Calculated properties

| Formula | Symmetry | System | Theory | Result | experiment |
|---|---|---|---|---|---|
| 1T-PdTe2 | - | - | DFT (PBE) | unit-cell edge length a 4.089 Å; lattice constant c 5.204 Å; D_calc 7.970 g/cm³; ⟨dNN⟩ 2.729 Å; minimum first-shell coordination distance d_min of Pd 2.729 Å; longest Pd–X distance (X = first-shell neighbor) 2.729 Å | a = 4.036, c = 5.13 Å (CdI2 type, polycrystal), density = 8.3 g/cm³ (Cd(OH)2 (C6) type, single crystal, X-ray density) |
| YScGa4Al2N8 | I-4m2 | - | DFT (PBE) | unit-cell edge length a 6.619 Å; lattice constant c 9.206 Å; D_calc 4.765 g/cm³; ⟨dNN⟩ 1.968 Å | - |
| gallium aluminum arsenide GaAlAs2 | Cm | -0.75% uniaxial strain along [100] | DFT (PBEsol) | unit-cell edge length a 26.16 Å; cell length b 4.035 Å; lattice constant c 6.968 Å; D_calc 4.469 g/cm³; ⟨dNN⟩ 2.453 Å; minimum first-shell coordination distance d_min of Ga 2.455 Å | - |
| titanium niobium oxide TiNbO4 | P-4m2 | at 2.5 GPa | DFT (PBE) | unit-cell edge length a 3.470 Å; lattice constant c 5.168 Å; D_calc 5.463 g/cm³; ⟨dNN⟩ 1.964 Å; minimum first-shell coordination distance d_min of O 1.961 Å; longest O–X distance (X = first-shell neighbor) 1.967 Å | - |
| KCo2Hg9 intermetallic | P6/mmm | +1% uniaxial strain along [1-100] | DFT (PBE) | unit-cell edge length a 9.145 Å; lattice constant c 4.213 Å; D_calc 10.77 g/cm³; ⟨dNN⟩ 2.875 Å; minimum first-shell coordination distance d_min of Co 2.628 Å; longest Co–X distance (X = first-shell neighbor) 2.946 Å | - |
| In4Al2As5Sb | Cm | -2% biaxial strain in the (100) plane | DFT (r2SCAN) | unit-cell edge length a 14.24 Å; cell length b 4.191 Å; lattice constant c 11.85 Å; D_calc 5.213 g/cm³; ⟨dNN⟩ 2.517 Å; minimum first-shell coordination distance d_min of As 2.431 Å | - |
| InGaAsSb | P3m1 | - | DFT (PBEsol) | unit-cell edge length a 4.298 Å; lattice constant c 7.087 Å; D_calc 5.582 g/cm³; ⟨dNN⟩ 2.552 Å; minimum first-shell coordination distance d_min of Sb 2.641 Å; longest Sb–X distance (X = first-shell neighbor) 2.825 Å | - |
| scandium gallium nitride Sc4GaN5 | C2/m | +1% biaxial strain in the (100) plane | DFT (PBE) | unit-cell edge length a 10.46 Å; cell length b 3.198 Å; lattice constant c 7.815 Å; D_calc 4.660 g/cm³; ⟨dNN⟩ 2.235 Å; minimum first-shell coordination distance d_min of Ga 2.227 Å | - |
| In4SeS3 | Pm | - | DFT (PBEsol) | unit-cell edge length a 4.408 Å; cell length b 3.993 Å; lattice constant c 10.79 Å; D_calc 5.547 g/cm³; ⟨dNN⟩ 2.542 Å; interaxial angle β in the conventional cell 90.33 ° | - |
| silver indium niobium oxide Ag2InNbO5 | P4mm | - | DFT (r2SCAN) | unit-cell edge length a 3.987 Å; lattice constant c 8.171 Å; D_calc 6.437 g/cm³; ⟨dNN⟩ 2.090 Å | - |
| cubic perovskite BaNbO3 | - | - | DFT (PBEsol) | unit-cell edge length a 4.079 Å; D_calc 6.808 g/cm³; ⟨dNN⟩ 2.208 Å; minimum first-shell coordination distance d_min of Nb 2.039 Å; longest Nb–X distance (X = first-shell neighbor) 2.039 Å | a = 4.085 Å (perovskite, first of two samples, powder diffraction) |
| fayalite (Fe2SiO4) | - | - | PBE+U | unit-cell edge length a 10.62 Å; cell length b 6.162 Å; lattice constant c 4.885 Å | a = 10.488, b = 6.094, c = 4.822 Å (diffraction, on the paper's own axes) |
| Re2VS4Se2 | - | sheet | DFT (PBEsol) | unit-cell edge length a 3.130 Å; cell length b 16.67 Å; ⟨dNN⟩ 2.371 Å; distance between the outermost atomic planes 3.220 Å; minimum first-shell coordination distance d_min of S 2.317 Å; longest S–X distance (X = first-shell neighbor) 2.414 Å | - |
| Co2PtAl intermetallic | Pmmm | +1.6% biaxial strain in the (100) plane | DFT (PBEsol) | unit-cell edge length a 2.630 Å; cell length b 3.653 Å; lattice constant c 5.213 Å; D_calc 11.27 g/cm³; ⟨dNN⟩ 2.543 Å; minimum first-shell coordination distance d_min of Co 2.496 Å | - |
| sodium lithium niobium oxide NaLiNb2O6 | R3 | -0.8% uniaxial strain along [0001] | DFT (r2SCAN) | unit-cell edge length a 5.339 Å; lattice constant c 13.75 Å; D_calc 4.574 g/cm³; ⟨dNN⟩ 1.952 Å; minimum first-shell coordination distance d_min of Na 2.275 Å; longest Na–X distance (X = first-shell neighbor) 2.480 Å | - |
| Cu2Ga2S3Se | C2 | - | DFT (PBEsol) | unit-cell edge length a 11.95 Å; cell length b 5.370 Å; lattice constant c 5.385 Å; D_calc 4.745 g/cm³; ⟨dNN⟩ 2.298 Å; interaxial angle β in the conventional cell 116.6 ° | - |
| Hf5Co4Ni intermetallic | P4/mmm | - | DFT (PBEsol) | unit-cell edge length a 3.114 Å; lattice constant c 15.49 Å; D_calc 13.12 g/cm³; ⟨dNN⟩ 2.685 Å; minimum first-shell coordination distance d_min of Co 2.672 Å; longest Co–X distance (X = first-shell neighbor) 2.706 Å | - |
| indium antimonide InSb | Pmmn | +0.5% biaxial strain in the (100) plane | DFT (PBE) | unit-cell edge length a 4.303 Å; cell length b 6.072 Å; lattice constant c 4.451 Å; D_calc 6.757 g/cm³; ⟨dNN⟩ 3.061 Å; minimum first-shell coordination distance d_min of Sb 3.061 Å | unstrained InSb (F-43m): density = 5.76 g/cm³ (single crystal) |
| samarium manganese nickel carbide Sm2Mn13Ni4C2 | C2/m | - | DFT (PBE) | unit-cell edge length a 9.640 Å; cell length b 8.575 Å; lattice constant c 6.508 Å; interaxial angle β in the conventional cell 97.90 ° | - |
| CdI2-type PtSe2 | - | +2% biaxial strain in the (0001) plane | PBE+D3(BJ) | unit-cell edge length a 3.847 Å; lattice constant c 4.693 Å; D_calc 9.746 g/cm³; ⟨dNN⟩ 2.543 Å; minimum first-shell coordination distance d_min of Pt 2.543 Å; longest Pt–X distance (X = first-shell neighbor) 2.543 Å | unstrained PtSe2 (P-3m1): density = 9.53 g/cm³; unstrained PtSe2 (trigonal, C6, P-3m1): a = 3.724, c = 5.062 Å |
| strontium oxide SrO | P6_3/mmc | started as P63/mmc | DFT (PBEsol) | unit-cell edge length a 3.522 Å; lattice constant c 6.157 Å; D_calc 5.204 g/cm³; ⟨dNN⟩ 2.550 Å; minimum Sr–neighbor distance d_min 2.550 Å | SrO (cubic, Fm-3m): density = 5.1 g/cm³ (298 K) |
| SnMoS2Se2 | Cm | - | rev-vdW-DF2 | unit-cell edge length a 12.10 Å; cell length b 3.348 Å; lattice constant c 6.575 Å; D_calc 5.561 g/cm³; ⟨dNN⟩ 2.507 Å; interaxial angle β in the conventional cell 101.7 ° | - |
| Sc3In2N5 | I4/mmm | +0.75% biaxial strain in the (110) plane | DFT (PBEsol) | unit-cell edge length a 3.217 Å; lattice constant c 22.97 Å; D_calc 6.073 g/cm³; ⟨dNN⟩ 2.234 Å; minimum first-shell coordination distance d_min of N 2.197 Å; longest N–X distance (X = first-shell neighbor) 2.376 Å | - |
| yttrium aluminum gallium nitride YAl3Ga2N6 | P3m1 | -2.4% biaxial strain in the (0001) plane | DFT (PBEsol) | unit-cell edge length a 2.940 Å; lattice constant c 14.84 Å; D_calc 5.880 g/cm³; ⟨dNN⟩ 2.074 Å; minimum first-shell coordination distance d_min of Y 2.283 Å; longest Y–X distance (X = first-shell neighbor) 2.284 Å | - |
| In2PAs | R3m | +1.2% biaxial strain in the (0001) plane | DFT (PBE) | unit-cell edge length a 4.345 Å; lattice constant c 20.91 Å; D_calc 4.889 g/cm³; ⟨dNN⟩ 2.619 Å; minimum first-shell coordination distance d_min of In 2.587 Å; longest In–X distance (X = first-shell neighbor) 2.677 Å | - |
| tin germanide SnGe | P6_3mc | at 1.5 GPa | DFT (PBEsol) | unit-cell edge length a 4.268 Å; lattice constant c 7.025 Å; D_calc 5.735 g/cm³; ⟨dNN⟩ 2.617 Å; minimum first-shell coordination distance d_min of Sn 2.617 Å; longest Sn–X distance (X = first-shell neighbor) 2.630 Å | - |
| Hg2Sb2Te5 | P-3m1 | - | PBE+D3(BJ) | unit-cell edge length a 4.318 Å; lattice constant c 16.49 Å; D_calc 7.999 g/cm³; ⟨dNN⟩ 3.023 Å; minimum first-shell coordination distance d_min of Hg 3.016 Å; longest Hg–X distance (X = first-shell neighbor) 3.047 Å | - |
| titanium tin sulfide TiSn3S8 | R-3m | +1% uniaxial strain along [1-100] | DFT (r2SCAN) | unit-cell edge length a 7.421 Å; lattice constant c 17.46 Å; D_calc 3.977 g/cm³; ⟨dNN⟩ 2.511 Å; minimum first-shell coordination distance d_min of Sn 2.567 Å; longest Sn–X distance (X = first-shell neighbor) 2.582 Å | - |
| La5Ni6Cd11 intermetallic | Cmmm | - | DFT (PBE) | unit-cell edge length a 14.80 Å; cell length b 14.94 Å; lattice constant c 4.368 Å | - |
| In2TeS | Ima2 | -1% uniaxial strain along [100] | DFT (r2SCAN) | unit-cell edge length a 6.783 Å; cell length b 8.403 Å; lattice constant c 8.341 Å; D_calc 5.439 g/cm³; ⟨dNN⟩ 2.800 Å; minimum first-shell coordination distance d_min of S 2.493 Å | - |
| α-GeTe | R3m | +1% uniaxial strain along [11-20] | DFT (PBEsol) | unit-cell edge length a 4.166 Å; lattice constant c 10.43 Å; D_calc 6.324 g/cm³; ⟨dNN⟩ 2.824 Å; minimum first-shell coordination distance d_min of Ge 2.824 Å; longest Ge–X distance (X = first-shell neighbor) 3.130 Å | unstrained GeTe (R3m): density = 6.14 g/cm³; unstrained GeTe (rhombohedral, R3m): a = 4.156, c = 10.663 Å (hexagonal axes) |
| Fe6PtNi5 | P4/mmm | +0.8% uniaxial strain along [110] | DFT (PBE) | unit-cell edge length a 2.578 Å; lattice constant c 21.41 Å; D_calc 9.612 g/cm³; ⟨dNN⟩ 2.520 Å; minimum first-shell coordination distance d_min of Ni 2.514 Å; longest Ni–X distance (X = first-shell neighbor) 2.578 Å | - |